* BeGePSb in Cc: HISS calculated smallest direct gap 1.458 eV, hole mass (harmonic mean over directions) 0.199 m_e
* Zr2N2O in C2/m, +2% (100) biaxial strain: hybrid DFT (HSE06) calculated smallest direct gap 3.023 eV
* TlCaSbBr6 in P312: DD-r2SCANH calculated smallest direct gap 4.235 eV
* SrPb2SnTe3S in Pm, in the CaPb2SnTe3S lattice: hybrid DFT (HSE06) calculated smallest direct gap 1.150 eV, hole mass (harmonic mean over directions) 0.134 m_e
* hexaiodobenzene (C6I6), -2.25% (001) biaxial strain: TPSSh calculated smallest direct gap 1.975 eV
* Bi2AsSe2 in C2/m: HSE06+D3(BJ) calculated smallest direct gap 0.526 eV
* GaB3N2P2, nanosheet: N12-SX calculated smallest direct gap 3.195 eV
* magnesium mercury zinc selenide MgHgZnSe3 in P63mc, external pressure of 6 GPa: hybrid DFT (HSE06) calculated smallest direct gap 1.495 eV, hole mass (harmonic mean over directions) 0.419 m_e
* SnGe2SiO8 in Cmmm, -1.6% [010] uniaxial strain: HSE06@PBE calculated smallest direct gap 3.847 eV
* C8H2F4O4 in C2/m, at 4.5 GPa: HLE17 calculated smallest direct gap 4.449 eV
* Pb5SnS5Te in P3m1, -0.5% (0001) biaxial strain: r2SCAN+rVV10 calculated smallest direct gap 0.736 eV
* ordered Sn0.5Si0.5N in Ima2: B1WC calculated smallest direct gap 2.446 eV
* Pb4Al6O12Te in I-43m: mBJ calculated smallest direct gap 3.563 eV
* Na4HgP2 in R-3m, +1.5% uniaxial strain along [0001], other dimensions held: HSE06@PBE calculated smallest direct gap 1.688 eV
* LiNbO3-type ZnTiO3 in R3c, +3.6% uniaxial strain along [0001]: WC calculated smallest direct gap 3.014 eV [experiment: unstrained ZnTiO3 (R-3): band gap = 3.06 eV]
* BaSeP2O8 in C2/m, -4.5% biaxial strain in the (001) plane: DD-r2SCANH calculated smallest direct gap 5.126 eV
* ScSiSe3 in R-3: HSE06+D3 calculated smallest direct gap 2.204 eV
* Al6Te2Se3S in P3m1: HSE06+D3 calculated smallest direct gap 2.267 eV, hole mass (harmonic mean over directions) 0.320 m_e
* Mg3BN3 in P4/mmm, +1.5% biaxial strain in the (100) plane, other dimensions held: M11 calculated smallest direct gap 6.471 eV
* Zn2CdBe4STe6 in Cm: hybrid DFT (HSE06) calculated smallest direct gap 2.530 eV
* sodium silver indium chloride NaAg2InCl6 in R3: DD-PBE0 calculated smallest direct gap 4.092 eV
* potassium tin arsenide K2SnAs2 in Ibam: hybrid DFT (HSE06) calculated smallest direct gap 1.809 eV, hole mass (harmonic mean over directions) 1.340 m_e
* Cs2BaSrTe2F2 in P4mm, external pressure of 1.5 GPa: GW (G₀W₀@HSE06) calculated smallest direct gap 2.690 eV
* MgS2O7 in P-1: hybrid DFT (HSE06) calculated smallest direct gap 7.755 eV
* barium gallium silver oxide Ba2GaAgO4 in P4/mmm, in the Ba2ScAgO4 lattice: DFT-PBEsol calculated smallest direct gap 1.077 eV
* KBaSrO6At in F-43m: PBEsol+D3(BJ) calculated smallest direct gap 1.515 eV
* alpha-cristobalite GeO2, +1.6% (100) biaxial strain: hybrid DFT (HSE06) calculated smallest direct gap 5.535 eV, hole mass (harmonic mean over directions) 2.835 m_e, energy relative to the unstrained cell 0.889 meV/atom, mean in-plane stress, positive in tension 0.796 GPa [experiment: unstrained GeO2 (rutile, P42/mnm): band gap = 4.68 eV (10 K, optical absorption)]
* Mg2Cd5Te7 in R3m: HSE12s calculated smallest direct gap 1.902 eV
* In3AlAs2Sb2 in P-4m2, +1.2% [100] uniaxial strain: B3PW91 calculated smallest direct gap 0.715 eV
* magnesium lanthanum tantalum oxide Mg2LaTaO6 in R-3: DFT (r2SCAN) calculated smallest direct gap 4.833 eV
* ordered RbTe0.75Se0.25 in Pm: M08-HX calculated smallest direct gap 3.967 eV
* francium potassium sodium antimonide FrKNaSb in P-3m1, in the FrRbNaSb lattice: B1WC calculated smallest direct gap 0.919 eV